Calculated properties

Cs3YF6 (space group P-1), substitutional chlorine impurity at the fluorine site (Cl_{F}) (site 1 of 3), on 1 of 18 sublattice sites | DFT-PBEsol | calculated largest spacing between adjacent energy levels near the Fermi level 5.704 eV | calculated energy of the lowest unoccupied state relative to the highest occupied state 5.704 eV
scheelite-type CaMoO4, substitutional magnesium impurity at the calcium site (Mg_{Ca}), on 1 of 8 sublattice sites | DD-RSH-CAM | calculated largest spacing between adjacent energy levels near the Fermi level 6.329 eV | calculated energy of the lowest unoccupied state relative to the highest occupied state 6.329 eV; vs expt.: undoped CaMoO4 (I41/a): band gap 4.76 eV (single crystal, optical absorption edge)